Cu3P [P-3m1] by hybrid DFT (HSE06) -> theoretical band gap 0.00 eV
LaCr2Al20 [Fd-3m] by DFT (r2SCAN) -> volume 16.4 Å³ per atom; vs experiment: volume = 16.74 Å³/atom (298 K, diffraction)
In2TiMg [P4/mmm, #123] by DFT (r2SCAN) (remark: elastically unstable) -> density 6.04 g/cm³
Ho3Tm5N8 [R-3m] by DFT (r2SCAN) -> hole mass (in the ab plane) 0.47 m_e, hole mass (along c) 0.48 m_e
MnMgAgCl6 [P-31c, #163] by r2SCAN+U -> magnetisation 0.23 T, spin polarisation at Fermi level 100 %
LaNi3GaB [P6/mmm] by DFT (r2SCAN) -> electrons per atom (filled shells, La 5d) 2.4, band centre from the Fermi level (filled shells, La 5d) -3.12 eV, electrons per atom (filled shells, La 4f) 0.2, band centre from the Fermi level (filled shells, La 4f) -2.24 eV, electrons per atom (filled shells, Ni 3d) 8.8, band centre from the Fermi level (filled shells, Ni 3d) -2.41 eV
LaRh2As [Cmcm] by DFT (r2SCAN) -> quadrupole coupling size (As) 42.4 MHz, highest NQR line (As) 21.2 MHz
Ba2As6O11 [P1, #1] by DFT (r2SCAN) -> electron mass (at 17° from [1−10]) 1.7 m_e, electron mass (at 15° from a) 7.3 m_e
SnFe8Zr3 [R3m, #160] by DFT (r2SCAN) -> magnetisation 1.05 T, spin polarisation at Fermi level -21 %
In4Mn3Cl10 [I4/mmm, #139] by r2SCAN+U+rVV10 -> electron density of states mass 1.6 m_e, effective density of conduction states at 300 K 5.1e+19 per cm³, distance to the next conduction band of its spin 0.00 eV, hole mass 2.8 m_e, hole density of states mass 3.5 m_e, effective density of valence states at 300 K 1.6e+20 per cm³
Cd3PI2Cl [Pm] by r2SCAN+rVV10 -> electron mass (at 7° from the normal to the bc plane) 0.23 m_e, electron mass (along b) 0.24 m_e, electron mass (at 7° from c) 0.29 m_e
Zn3Ti2Hf [P-3m1, #164] by DFT (r2SCAN) (remark: metallic, and in good metals electrons carry most of the heat) -> bulk over shear modulus 2.28, longitudinal sound speed 4.94 km/s, transverse sound speed 2.60 km/s, mean sound speed 2.91 km/s, Debye temperature 343 K, minimum lattice thermal conductivity 0.89 W/(m K)
LiGaPaCl6 [P-31c] by r2SCAN+rVV10 -> nearest neighbours (Li–Cl) 2.58 Å, nearest neighbours (Pa–Cl) 2.65 Å, nearest neighbours (Ga–Cl) 2.96 Å
PbSr2S3 [Immm, #71] by DFT (r2SCAN) -> r2SCAN gap without the coupling 2.56 eV
C13H14N2O2 [P-1, #2] by r2SCAN+rVV10 shifted to the HSE06 gap -> refractive index at long wavelengths 1.71, electronic permittivity 2.93, refractive index at 589 nm 1.75, birefringence at long wavelengths 0.194, birefringence at 589 nm 0.217, Abbe number 26
AgAu4Ge [Amm2] by DFT (r2SCAN) -> unscreened plasma energy of free electrons 6.51 eV, least unscreened plasma energy over polarisations 5.98 eV, plasmonic quality −ε1/ε2 at 633 nm 1.1, sunlight absorbed by an opaque piece 25 %, daylight through a 10 nm film 27 %, width of hyperbolic range 0.00 eV
AuBa2P3 [P21/c, #14] by r2SCAN+rVV10 -> distance to the next valence band 0.12 eV
ThLiCsSe3 [Cmcm, #63] by r2SCAN+rVV10 -> band centre from the valence band top (filled shells, Se 4p) -1.15 eV
C10H12F8 [P21/c, #14] by r2SCAN+rVV10 -> formation energy -0.76 eV per atom
PtV2TaN [P4/mmm, #123] by DFT (r2SCAN) -> quadrupole coupling size (V) 6.75 MHz, highest NQR line (V) 1.40 MHz, field gradient Vzz (N) -0.18 ×10²¹ V/m², field gradient's asymmetry (N) 0.25, quadrupole coupling size (N) 0.087 MHz, highest NQR line (N) 0.071 MHz
Rh3As2 [P21/m, #11] by DFT (r2SCAN) -> mean Bader basin volume (Rh) 16.9 Å³, mean Bader basin volume (As) 18.7 Å³
Ca5Pd4Au [P4/mmm] by DFT (r2SCAN) -> elastic constant (C11) 93.4 GPa, elastic constant (C12) 45.9 GPa, elastic constant (C13) 42.3 GPa, elastic constant (C33) 92.3 GPa, elastic constant (C44) 26.8 GPa, elastic constant (C66) 26.0 GPa
Bi2TmTl3Te6 [C2/m, #12] by r2SCAN+rVV10 shifted to the HSE06 gap -> refractive index at 589 nm (at 51° from c) 6.06, refractive index at 589 nm (along b) 6.31, refractive index at 589 nm (at 33° from a) 6.74
Cs2N2Br [C2/m, #12] by r2SCAN+rVV10 shifted to the HSE06 gap -> onset of direct absorption at 10 per μm 1.54 eV, efficiency of an ideal solar cell 0.5 μm thick by direct absorption 21.2 %
ordered Ta2.5Nb0.5Mo2 [P4/mmm, #123] by DFT (r2SCAN) -> width of hyperbolic range 0.00 eV, mean interband ε2 from 800 to 2500 nm 34
ZrNi4Cd [F-43m] by DFT (r2SCAN) -> absorption of a small sphere in water (400 to 700 nm) 16 μm²/μm³, absorption of a small sphere in water (700 to 1350 nm) 3.9 μm²/μm³
Pd2IrY8 [C2/m, #12] by DFT (r2SCAN) -> plasma frequency 2.29 eV, rms Fermi velocity 2.44 ×10⁵ m/s, resistivity times mean free path 24.2 ×10⁻¹⁶ Ω m², lowest plasma frequency 1.87 eV, highest plasma frequency 2.73 eV, resistivity times mean free path along best axis 17.3 ×10⁻¹⁶ Ω m²
La2Ni4GaAs3 [P-4m2] by DFT (r2SCAN) -> formation energy -0.88 eV per atom
L10 HgPt by DFT (r2SCAN) -> plasma frequency 6.97 eV, rms Fermi velocity 11.6 ×10⁵ m/s, resistivity times mean free path 12.2 ×10⁻¹⁶ Ω m², lowest plasma frequency 6.17 eV, highest plasma frequency 8.33 eV, resistivity times mean free path along best axis 8.82 ×10⁻¹⁶ Ω m²
W3HfCs2O12 [C2, #5] by DFT (r2SCAN) -> electrons per atom (filled shells, O 2p) 4.9, band centre from the valence band top (filled shells, O 2p) -2.17 eV
lead scandium antimonate [C2/c, #15] by hybrid DFT (HSE06) -> theoretical least direct gap 3.88 eV, theoretical band gap with spin-orbit coupling 3.56 eV, theoretical least direct gap with spin-orbit coupling 3.56 eV
AlAuS2 [R-3m, #166] by DFT (r2SCAN) -> electron effective mass 0.33 electron masses